Nd3InN (Pm-3m): theory against experiment

### Volume
| source | value | notes |
|---|---|---|
| LDA+U | 23.5 Å³/atom | calculated |
| r²SCAN+rVV10 | 25.68 Å³/atom | calculated |
| MACE-MPA-0 (machine-learned potential) | 25.15 Å³/atom | calculated |
| DFT (r2SCAN) | 26.02 Å³/atom | calculated |
| DFT-PBEsol | 23.28 Å³/atom | calculated |
| experiment | 24.70 Å³/atom | diffraction |

### Lattice constant a
| source | value | notes |
|---|---|---|
| DFT-PBEsol | 4.883 Å | calculated |
| experiment | 4.98 Å | diffraction |
| experiment | 4.949 Å | cubic |